AM05 gives neutral Al on the Ru site (8-fold site) in Ru₃Rh₂NiAl₆ (#12) (24-atom simulation cell) a density of states within about 0.4 eV of the Fermi level of 0.293 states/eV per atom. PBE+D2 gives Nb₃MoO₆ (#146) a calculated band gap of 0.0 eV. DFT-PBE gives ScAlO₃ (#161) a calculated band gap of 4.7 eV. DFT-PBEsol predicts that the (112̄0) surface plane of In₂GaP₃ (#156) (8.1 Å thick film) has an ionization energy of 5.3 eV. DFT (LDA) predicts that a free-standing 2D crystal of NiO₈ICl (#146) (2-layer-thick film) (remark: doubtful) has an electron affinity of 7.1 eV. optB86b-vdW predicts that the (101̄0) surface plane of Mg₂SnS₃ (#164) (13.1 Å thick film) has an ionization energy of 4.4 eV. optB88-vdW predicts that neutral Li on the Ga site in Li₃Ga₂ (#166) (35-atom simulation cell, Ga-rich chemical potentials) (remark: doubtful: it includes the strain energy of another functional's geometry) has a defect formation energy of 1.3 eV. DFT (r2SCAN) gives the (0001) surface plane of corundum (Al₂O₃) (8.7 Å thick film) an ionization energy of 6.9 eV. As measured, AlAs (F-43m) has a volume of 22.67 Å³/atom (diffraction). DFT (LDA) gives wurtzite AlAs (#186) a volume of 22 Å³/atom. DFT (r2SCAN) predicts that Mo₃GeSi₅ (#42) has a lattice constant a of 4.557 Å, a lattice constant b of 13.67 Å and a lattice constant c of 7.878 Å. PET-MAD-S 1.6 (machine-learned potential) predicts that ordered Sb₂Se₀.₅Te₂.₅ (#12) has a lowest optical phonon at the zone centre (negative if imaginary) of 35.44 cm⁻¹. DFT-PBEsol gives TiSiN₂O (#8) a volume of 13 Å³/atom.